Calculated properties

With r2SCAN meta-GGA, we obtain for SrZrP2 [R-3m] a volume of 23.1 Å³/atom. Calculations on MgHgZn2S4 [I-42m] with HSE06 hybrid DFT yield a volume of 22.0 Å³/atom. With r2SCAN+rVV10, we obtain for marcasite-type RuAs2 [Pnnm] a volume of 16.7 Å³/atom. Experiment gives it a volume of 16.61 Å³/atom (diffraction). With r2SCAN meta-GGA, we obtain for Ag2HgSiS4 [I-42m] a volume of 22.4 Å³/atom. With r2SCAN+rVV10, we obtain for Se4N4 [C2/c] a volume of 18.1 Å³/atom. With r2SCAN meta-GGA, we obtain for CrNi6Zn [P4/mmm] a volume of 10.9 Å³/atom. Calculations on ScAlCO [R-3m] with r2SCAN+rVV10 yield a volume of 11.5 Å³/atom. In experiments on it, the volume is 11.55 Å³/atom (293 K, diffraction). Calculations on KNbO3 [Fd-3m] with HSE06 hybrid DFT yield a volume of 14.7 Å³/atom. Experiment gives KNbO3 (P4mm) a volume of 12.98 Å³/atom (diffraction). Calculations on ZrAuZn4 [P6/mmm] with r2SCAN meta-GGA yield a volume of 16.0 Å³/atom. With GGA-PBEsol, we obtain for ScGa [Cmcm] a volume of 19.4 Å³/atom. When it is measured, the volume is 19.98 Å³/atom (diffraction). With r2SCAN meta-GGA, we obtain for VMo3B4 [Amm2] a volume of 10.0 Å³/atom. Calculations on Ga4TiO8 [C2/m] with r2SCAN meta-GGA yield a volume of 11.2 Å³/atom. With r2SCAN+rVV10, we obtain for ScAuAl2 [Cmcm] a volume of 17.7 Å³/atom. With r2SCAN meta-GGA, we obtain for MgHfCo4 [F-43m] a volume of 13.3 Å³/atom. With r2SCAN+rVV10, we obtain for MnTi7S24 [P1] a volume of 18.8 Å³/atom. With r2SCAN meta-GGA, we obtain for ZrCu2Si2 [I4/mmm] a volume of 14.2 Å³/atom. With r2SCAN meta-GGA, we obtain for Nb3V5 [Cmmm] a volume of 15.2 Å³/atom. With r2SCAN meta-GGA, we obtain for Hg8Bi [I4/mmm] a volume of 26.6 Å³/atom. Calculations on Sr5FeMo4O15 [C2/m] with r2SCAN meta-GGA yield a volume of 12.5 Å³/atom. With r2SCAN meta-GGA, we obtain for Sr2AlGe3 [Pnma] a volume of 25.7 Å³/atom. With r2SCANh, we obtain for TlAg7Zn16B8O32 [I-42m] a volume of 10.4 Å³/atom. Calculations on CaLaAuSi3 [Fmmm] with r2SCAN meta-GGA yield a volume of 21.9 Å³/atom. With r2SCAN meta-GGA, we obtain for La2ZrO5 [C2/c] (no spin) a volume of 15.3 Å³/atom. Calculations on KCa(CO3)F [P-6m2] with r2SCAN meta-GGA yield a volume of 14.2 Å³/atom. When KCa(CO3)F (P-6m2) is measured, the volume is 14.34 Å³/atom (295 K, diffraction). Calculations on Mg15BeSn16O48 [R3] with r2SCANh yield a volume of 11.2 Å³/atom. With r2SCAN meta-GGA, we obtain for LiBa3N [C2/m] a volume of 40.1 Å³/atom. Calculations on Y3MgZn4 [P4/mmm] with r2SCAN+rVV10 yield a volume of 21.0 Å³/atom. With r2SCAN meta-GGA, we obtain for NaLi2BO3 [Pmmn] a volume of 10.0 Å³/atom. Experiment gives NaLi2BO3 (P21/c) a volume of 9.78 Å³/atom (diffraction). With r2SCAN meta-GGA, we obtain for BaPd2In [Pnma] a volume of 24.6 Å³/atom. Calculations on K2GeTe3O12 [R-3m] with r2SCAN meta-GGA yield a volume of 13.8 Å³/atom. With r2SCAN meta-GGA, we obtain for FeCo3Ga2 [P4/mmm] a volume of 11.6 Å³/atom. With r2SCAN meta-GGA, we obtain for Cs2Pt [P63/mmc] a volume of 38.0 Å³/atom.